monoclinic GaAl2BN4 (space group Pm, monoclinic) | DFT-LDA | cell volume per atom: 9.3 Å³/atom
tetragonal RuO2 (ruthenium oxide) (space group P42/mnm, tetragonal), +0.5% uniaxial strain along [001] | optB88-vdW | cell volume per atom: 10.7 Å³/atom [measured: unstrained RuO2 (P42/mnm): volume = 10.45 Å³/atom (diffraction)]
rhombohedral MgGeN2 (space group R3m, rhombohedral), +1.6% biaxial strain in the (0001) plane, other dimensions held | MACE-MPA-0+D3(BJ) (machine-learned potential) | elastic strain energy: 6.193 meV/atom | mean in-plane stress σ∥ (positive = tensile): 4.918 GPa
Hf4S4Te3Se, sheet, on the lattice of Ti4S4Te3Se | DFT (PBEsol) (remark: doubtful) | vacuum work function: 4.55 eV
MgGeZn2O4 (space group Cm) | DFT (PBEsol) | cell volume per atom: 12.2 Å³/atom
Sb2AlP3 (space group P-6m2) | WC | enthalpy of formation: 0.17 eV/atom
Zr3MoN4 (space group Cmmm), at 12 GPa | DFT (PBEsol) | unit-cell parameter a: 6.215 angstrom | lattice constant b: 8.858 angstrom | length of lattice vector c: 3.152 angstrom | volumetric mass density: 8.146 g/cm^3 | average nearest-neighbour interatomic distance: 2.208 angstrom | d_min(Zr–first shell): 2.202 angstrom
orthorhombic CdSn3O4 (cadmium tin oxide) (space group Pmm2, orthorhombic), at 3 GPa | r2SCAN+D3(BJ) | longest Cd–X distance (X = first-shell neighbor): 2.329 angstrom | volume change: -5.835 %